Calculated properties

DFT (PBEsol) gives AuAgBi4 [P4/mmm, #123] a volume of 28 Å³/atom. optB88-vdW predicts that Cs3TlF4 [R3m, #160] has a volume of 25 Å³/atom. MACE-MPA-0 (machine-learned potential) predicts that tetragonal silicon disulfide [I-42d, #122] (under biaxial strain of -1.6% in the (100) plane) has a volume of 23 Å³/atom. As measured, unstrained SiS2 (I-42d) has a volume of 21.34 Å³/atom (diffraction). PET-OMat-S (machine-learned potential) predicts that LaNbO4 [I41/a] (-1.5% uniaxial strain along [001]) has a volume of 14 Å³/atom. Measurements on unstrained LaNbO4 (C2/c) find a volume of 13.85 Å³/atom (diffraction). MS1 predicts that PdPtAg10 [C2/m, #12] has a volume of 17 Å³/atom. rVV10 predicts that AgAuS2 [C2/m, #12] (-1% strain applied along the [100] axis) has a volume of 21 Å³/atom. r2SCAN meta-GGA predicts that ordered Ga0.4Al0.6As [Cm, #8] has a volume of 23 Å³/atom. optB86b-vdW gives Zr3S3Se2Te [P3m1] a volume of 24 Å³/atom. HSE06 hybrid DFT predicts that Y2Pt3Zn [R-3m, #166] has a volume of 18 Å³/atom. SevenNet-l3i5+D3(BJ) (machine-learned potential) predicts that GeCl4 [I-42m] has a volume of 30 Å³/atom. In the lab, GeCl4 (P21/c) shows a volume of 29.76 Å³/atom (193 K, diffraction). PET-OMat-S (machine-learned potential) predicts that CaPd2Sn [R-3m, #166] has a volume of 22 Å³/atom. r2SCAN meta-GGA gives Cu2PbGeCl6 [R-3, #148] a volume of 26 Å³/atom. WC gives PbHfO3 [R3m] a volume of 14 Å³/atom. In the lab, PbHfO3 (Pbam) shows a volume of 13.97 Å³/atom (diffraction). DFT (PBEsol) predicts that Sr4Sc4InGa3 [I4mm, #107] has a volume of 29 Å³/atom. vdW-DF-cx predicts that LiN3 [C2/m] has a volume of 11 Å³/atom. r2SCAN+D3(BJ) gives HfMoS3Te [P3m1, #156] (under 1 GPa) a volume of 21 Å³/atom. AM05 predicts that SrRh2As2 [I4/mmm] has a volume of 19 Å³/atom. OFR2 gives SrRuCdH6 [R3m] a volume of 11 Å³/atom. PET-OMat-S (machine-learned potential) gives La5Ag [P4/mmm, #123] (under biaxial strain of +2% in the (110) plane) a volume of 35 Å³/atom. HISS predicts that InGa3NAs3 [Cm, #8] has a volume of 20 Å³/atom. mBEEF gives geversite (platinum diantimonide) a volume of 22 Å³/atom. As measured, PtSb2 (Pa-3) has a volume of 22.28 Å³/atom (diffraction). r2SCAN meta-GGA gives LiCd2GaTe4 [I-42m, #121] (under 3 GPa) a volume of 30 Å³/atom. DFT-LDA predicts that Ti2Se [P63/mmc] (-3.6% biaxial strain in the (0001) plane) has a volume of 16 Å³/atom. In experiments on unstrained Ti2Se (Pnnm), the volume is 16.46 Å³/atom (diffraction). r2SCAN+SOC gives famatinite Cu3SbS4 [I-42m, #121] a volume of 19 Å³/atom. In experiments on it, the volume is 19.49 Å³/atom (diffraction). WC predicts that NbAuAl [P-6m2, #187] has a volume of 17 Å³/atom. SevenNet-0 (machine-learned potential) gives CdIn4P4Se [R3m, #160] a volume of 27 Å³/atom. HSE06 hybrid DFT gives Ti5S4 [I4/m] a volume of 16 Å³/atom. PET-OMAD-S (machine-learned potential) predicts that ordered MgS0.5Te0.5 [P3m1, #156] (under biaxial strain of +2.25% in the (0001) plane) has a volume of 28 Å³/atom. DFT-LDA gives K2AgSbO4 [I-4, #82] (under biaxial strain of +2% in the (001) plane) a volume of 17 Å³/atom. r2SCAN meta-GGA gives Ag2CuGaF6 [C2/m, #12] a volume of 14 Å³/atom. r2SCAN meta-GGA gives LiAuGe2 [P-6m2, #187] a volume of 33 Å³/atom. optB88-vdW gives MgRuGa [Pmmm] (+2.4% biaxial strain in the (100) plane) a volume of 19 Å³/atom.